Computed values

## calcium nitride hydride (#164), (10-10) slab, 12.0 Å film
DFT-LDA results
theoretical energy gap: 0.71 eV

## Hf6 N8 Ti1 Zr1 (#8)
vdW-DF-cx results
theoretical energy gap: 0.00 eV

## La1 Tb1 Te6 (#38), 2D slab, 2 layers
r²SCAN results
remark: not the ground state
theoretical energy gap: 0.00 eV

## Al1 Ga1 In2 P4 (#8)
DFT-LDA results
theoretical energy gap: 1.10 eV
experiment: Al0.25Ga0.25In0.5P (alloy, F-43m): band gap 2.25 eV (disordered alloy, at direct-indirect crossover composition)

## Pb3ICl5, sheet
GGA-PBEsol results
theoretical energy gap: 2.83 eV

## Hf1 Zr1, slab cut parallel to the (11-20) plane, about 10 Å thick, with Li for the outermost Hf
r2SCAN+SOC results
theoretical energy gap: 0.00 eV

## Ag1 Bi1 K2 (#63)
HSE06@PBE results
theoretical energy gap: 1.17 eV

## CoAu (P4/mmm), (110) surface, 7.8 Å film
GGA-PBE results
theoretical energy gap: 0.00 eV

## thortveitite-type In2Ge2O7 (C2/m), (110) surface, 10.6 Å film
GGA-PBEsol results
theoretical energy gap: 1.34 eV
experiment: bulk In2Ge2O7 (C2/m): band gap 4.43 eV

## MoO3-II (P21/m), sheet, 3 layers
HSEsol results
theoretical energy gap: 3.20 eV
experiment: bulk MoO3 (α, orthorhombic): band gap 3.0 eV (bulk, approximate value)

## Mg1 O4 Zn3 (#156)
vdW-DF-C09 results
theoretical energy gap: 1.30 eV
experiment: Mg0.25Zn0.75O (alloy, wurtzite, P63mc): band gap 3.8 eV (film, 300 K, optical absorption)

## Cl2 K1 Rb1 (#123)
HSEsol results
theoretical energy gap: 6.56 eV

## cubic sodium thioantimonate
PBE0@PBE results
theoretical energy gap: 3.78 eV

## Cd2 Hg3 Te6 Zn1 (#8), (010) slab, 20.2 Å film
r²SCAN results
theoretical energy gap: 1.02 eV

## lithium metagermanate (#36)
HSE06@PBE results
theoretical energy gap: 5.66 eV
experiment: optical gap 6.0 eV

## Mg1 Zn1 (#12)
GGA-PBE results
theoretical energy gap: 0.00 eV
experiment: Mg1 Zn1 (phase not stated): band gap 0 eV (metallic, no gap)

## As2 Ba3 O8 (#166)
HSE06@PBE results
theoretical energy gap: 6.16 eV

## As1 Be2 Ge2 P3 (#6)
AM05 results
theoretical energy gap: 0.00 eV

## Al2 Mo1 (#65)
GGA-PBE results
theoretical energy gap: 0.00 eV
experiment: Al2 Mo1 (phase not stated): band gap 0 eV (metallic, no gap)

## Ba1 O6 Pb1 S2 (#11)
DFT-LDA results
theoretical energy gap: 3.44 eV

## In2 S1 Se1 (#160), 2D slab, 2 layers
PBE0@PBE results
theoretical energy gap: 2.49 eV

## Ag8 O3 S1 (#216)
HSEsol results
theoretical energy gap: 1.38 eV

## alpha-SnS (Pnma)
rVV10 results
theoretical energy gap: 0.99 eV
experiment: band gap 1.1 eV

## Cd3 Ga2 O8 Sn1 (#8)
PBE0@PBE results
theoretical energy gap: 2.54 eV